Computed values

1. NbW2Au in P4/nmm, tetragonal: DFT-r2SCAN mean atomic volume 16.7 Å³ per atom
2. Ba4Sb2O in Pcca: DFT-r2SCAN mean atomic volume 38.8 Å³ per atom; vs measured: Ba4Sb2O (I4/mmm): volume 33.55 Å³/atom (diffraction)
3. Sc2PdSn in Fm-3m, cubic: DFT-PBEsol mean atomic volume 19.6 Å³ per atom
4. TiPd4Zn3 in I4/mmm, tetragonal: DFT-r2SCAN mean atomic volume 14.3 Å³ per atom
5. CuGeSiO5 in Pnma, orthorhombic: r2SCAN+U+rVV10 mean atomic volume 11.9 Å³ per atom
6. Zr3Os3SiP2 in P-62m: DFT-PBEsol mean atomic volume 15.2 Å³ per atom
7. CaMg15Ge16AsN31 in P1, triclinic: DFT-r2SCAN mean atomic volume 12.1 Å³ per atom
8. Zr3C2Sb in P63/mmc, hexagonal: DFT-r2SCAN mean atomic volume 16.3 Å³ per atom